Task: estimate the r2SCAN result for Al2 As3 In2 Sb1 (R3m).
Answer: ΔH_f -0.4 eV atom⁻¹

Q: What does evGW0@r2SCAN give for ordered Si0.5Sn0.5 (P6_3mc)?
A: The calculated electronic band gap is 1.0 eV.

Task: estimate the LAK result for magnesium germanide (Mg2Ge) (P4/nmm).
Answer: calculated electronic band gap 0.0 eV
Measurements on Mg2Ge (Fm-3m) find a band gap of 0.54 eV (polycrystal).

Q: What does PBEsol give for F6 Ga1 Nb1 (P312) ((0001) plane strained biaxially by -0.8%) (remark: doubtful)?
A: The a is 5.572 Å and the lattice constant c is 5.494 Å.